First-principles data

In6SSe2Te6, nanosheet; PBEsol; average DOS within approximately ±0.2 eV of the Fermi level 0.341 states/eV per atom
Zn2SSe (space group F-43m); PET-MAD-S 1.6 (machine-learned potential); formation energy per atom -0.94 eV/atom
Lu4PdGe8 (space group Pmm2), at 5 GPa; LDA; average DOS within approximately ±0.4 eV of the Fermi level 0.332 states/eV per atom
SnCdS2 (space group Cm); PBE+D3(BJ); average volume per atom 22.0 Å^3/atom
KNbCl6 (space group No. 216), biaxial ε_∥ = +0.8%, (001) plane; SevenNet-l3i5+D3(BJ) (machine-learned potential) (remark: without LO-TO splitting); highest phonon wavenumber at q = 0 (without LO–TO splitting) 359 cm-1
Mo3S4Te2, nanosheet, uniaxial strain of +1.6% parallel to the shortest primitive vector; PBE (remark: doubtful); electron affinity (EA) 3.39 eV
AuPb4 (space group No. 68), [100]–[001] shear strain: +1.8%; PBE; average DOS within approximately ±0.2 eV of the Fermi level 0.472 states/eV per atom
Ta2HfSnS4 (space group P-6m2); PET-MAD-S 1.6 (machine-learned potential); average volume per atom 20.1 Å^3/atom
Fe5Ni2Pt (space group Pm), at 6 GPa; PBE; net magnetization 1.81 Bohr magnetons per atom
Cd2GeSiO6 (space group No. 146), ε_[0001] = +1.6%, uniaxial; PET-OMat-S (machine-learned potential); average volume per atom 11.4 Å^3/atom
W3MoSe6Te2 (space group P-6m2); PBEsol (remark: doubtful: it includes the strain energy of another functional's geometry); formation energy per atom -0.48 eV/atom
CoPt (space group No. 221); SCAN; net magnetization 1.23 Bohr magnetons per atom [lab value: CoPt (tetragonal, P4/mmm): saturation moment per atom 1.18 μB (low temperature)]
γ-La; CHGNet 0.3.0 (machine-learned potential); average volume per atom 37.5 Å^3/atom [lab value: La (Fm-3m): volume 37.03 Å³/atom (diffraction)]
ZrNb5N6 (space group No. 155), biaxial ε_∥ = +3%, (10-10) plane; r2SCAN; average volume per atom 11.3 Å^3/atom
RbAu4Tl6 (space group No. 187); PBEsol; average volume per atom 25.5 Å^3/atom
Cd6HgTe7 (space group No. 160), ε_[0001] = -1.5%, uniaxial; PET-OMat-S (machine-learned potential); energy difference ΔE with respect to the unstrained lattice 1.140 meV atom⁻¹; uniaxial stress (+ tensile, − compressive) -0.687 GPa